First-principles data

| Crystal | Symmetry | Case | Theory | Remark | Result | lab value |
|---|---|---|---|---|---|---|
| GeSi2O6 | C2 | neutral Si interstitial, 36-atom cell, from the pure elements | PBE+D3 | doubtful: it includes the strain energy of another functional's geometry | E$_{f}$ 2.04 eV | - |
| titanium monoselenide | P6$_{3}$/mmc | - | SevenNet-l3i5 (machine-learned potential) | - | average volume per atom 17.3 Å³ per atom | volume 17.06 Å³/atom (diffraction) |